Computed values

* MgIn₂ intermetallic (I4/mmm): vdW-DF-cx mean atomic volume 24 Å³ per atom
* strontium calcium zinc phosphide (SrCaZnP₂) (Cmc2₁), (001) plane strained biaxially by -2%: HSE06 mean atomic volume 23 Å³ per atom
* CuIn₂NaSe₂Te₂ (C2): LDA mean atomic volume 29 Å³ per atom
* Cu3ZnAl2 (P4/mmm): PET-MAD-S 1.6 (machine-learned potential) mean atomic volume 13 Å³ per atom
* HfVO4 (C2/m), +0.8% biaxial strain in the (001) plane: PET-OMat-S (machine-learned potential) mean atomic volume 14 Å³ per atom
* LaP2 (Fm-3m): r2SCAN-L mean atomic volume 27 Å³ per atom; vs expt.: LaP2 (Cc): volume 22.77 Å³/atom (diffraction)
* TaSe2 (R3m), at 6 GPa: rVV10 mean atomic volume 21 Å³ per atom; vs expt.: TaSe2 (P63/mmc) at ambient pressure: volume 21.75 Å³/atom (diffraction)
* silane (I4̄3m): vdW-DF-cx mean atomic volume 15 Å³ per atom